Calculated properties

Crystal, Symmetry, Case, Functional, Remark, Result, observed
Cs4KBiTaO3, Pca2_1, spin polarisation off, r2SCAN+rVV10, -, ρ_calc 4.33 g/cm³; cohesive energy (E_coh) 3.95 eV atom⁻¹; electronic density of states at the Fermi level N(E_F) 0.116 per eV per atom, -
HfZr2Cl6, Cm, -, r2SCAN+rVV10, -, V/N 21.2 A^3/atom, -
Li6ZnGeSi2Te2Se8, C2, -, r2SCAN+rVV10, -, formation energy -0.89 eV atom⁻¹, -
Cu2TiO3, C2/m, -, r2SCAN, -, ρ_calc 4.38 g/cm³; energy relative to competing phases 83 meV/atom; cohesive energy (E_coh) 5.34 eV atom⁻¹, -
La2MoO6, C2/c, -, r2SCAN+U, -, electronic contribution to the dielectric constant 4.36; lowest zone-center optical phonon frequency 75 cm^-1; highest phonon frequency at Γ with the non-analytical term correction 869 cm^-1, -
Cs3Hf12N16, P-6, -, r2SCAN+rVV10, -, V/N 14.7 A^3/atom, -
AlN, Pm-3n, -, HSE06, -, calculated minimum direct band gap 3.95 eV, "AlN (F-43m): smallest direct gap = 5.93 eV (film, spectroscopic ellipsometry)"
YIn2(PO4)3, Imma, -, r2SCAN, -, ρ_calc 4.91 g/cm³; energy relative to competing phases 32 meV/atom; cohesive energy (E_coh) 5.52 eV atom⁻¹, -
RbB4CN3, Pccn, neutral N vacancy, r2SCAN, -, total magnetic moment change ΔM upon vacancy formation 1 Bohr magnetons, -
Heusler Co2FeGa, -, -, r2SCAN, -, bulk modulus B_0 203 GPa, -
NaLaSi4, P-3m1, -, r2SCAN, -, V/N 22.4 A^3/atom, -
Ni7Co2O10, P-1, -, r2SCAN+U, -, V/N 9.3 A^3/atom, -
Ag6Al5Si6BO24, P1, -, HSE06, -, V/N 17.5 A^3/atom, -
CdIn2O2Br4, P2_1/c, -, r2SCAN+rVV10, -, magnetic moment per atom 0.00 Bohr magnetons per atom, -
CsGaH2, Cmcm, -, r2SCAN, -, magnetic moment per atom 0.00 Bohr magnetons per atom, -
LaNi, Cmcm, -, r2SCAN, -, G 13 GPa; Young's modulus E 36 GPa, -
Ni9Al4Si12, F-43m, -, r2SCAN, -, calculated band-gap energy 0.00 eV, -
FeGa2, P4/mmm, (100) surface, r2SCAN, -, γ_surf 1.43 J/m², -
K2Mg3Mo6O16, P-3m1, -, r2SCAN, -, ρ_calc 4.78 g/cm³; energy relative to competing phases 35 meV/atom; cohesive energy (E_coh) 5.50 eV atom⁻¹, -
V4Os, P42/m, -, r2SCAN, -, ρ_calc 9.73 g/cm³; energy relative to competing phases 65 meV/atom; cohesive energy (E_coh) 5.66 eV atom⁻¹; electronic density of states at the Fermi level N(E_F) 0.91 per eV per atom, -
Ti4Sb2Se3S8, P-1, -, r2SCAN+rVV10, -, ρ_calc 3.79 g/cm³; energy relative to competing phases 39 meV/atom; cohesive energy (E_coh) 4.53 eV atom⁻¹, -
BaPt50, I4/m, -, r2SCAN, -, ρ_calc 20.60 g/cm³; energy relative to competing phases 93 meV/atom; cohesive energy (E_coh) 5.58 eV atom⁻¹; electronic density of states at the Fermi level N(E_F) 1.60 per eV per atom, -
CaBi2O4, R-3m, -, r2SCAN+U, -, calculated band-gap energy 2.73 eV, -
Al2SnS4, Fddd, -, HSE06, -, calculated band-gap energy 2.69 eV, -
ZrTl, Cmcm, -, r2SCAN, -, ρ_calc 10.49 g/cm³; cohesive energy (E_coh) 3.93 eV atom⁻¹; electronic density of states at the Fermi level N(E_F) 0.787 per eV per atom, -
Ag2HgSiO4, I-4, -, r2SCAN, -, ρ_calc 7.26 g/cm³; energy relative to competing phases 83 meV/atom; cohesive energy (E_coh) 3.98 eV atom⁻¹, -
AlSiP, R3m, Mg substitutional on Al (Mg(Al)), a hydrogen-like model (on r2SCAN's band mass), a hydrogen-like estimate, deepest defect level measured from the nearest band edge 0.07 eV; depth of the impurity acceptor level above the top of the valence band 0.07 eV, -
Fe5Pd3 (001) surface, C2/m, -, r2SCAN, -, γ_surf 1.67 J/m², -
Mg2NiIr2Ga, Cmcm, neutral vacant Mg site (Vac(Mg)), r2SCAN, -, total magnetic moment change ΔM upon vacancy formation 0.00 Bohr magnetons, -
Pd8Au7In3 (100) surface, Cmmm, -, RPBE, -, energy of hydrogen adsorption with the revised Perdew–Burke–Ernzerhof (RPBE) functional 0.15 eV, -
ordered Sn0.5Ge0.5Te, P2_1/m, -, r2SCAN+rVV10, -, ρ_calc 6.10 g/cm³; energy relative to competing phases 48 meV/atom; cohesive energy (E_coh) 3.26 eV atom⁻¹, -
Ti5TaAlSnO, Pmn2_1, -, r2SCAN, -, G 61 GPa; Young's modulus E 162 GPa, -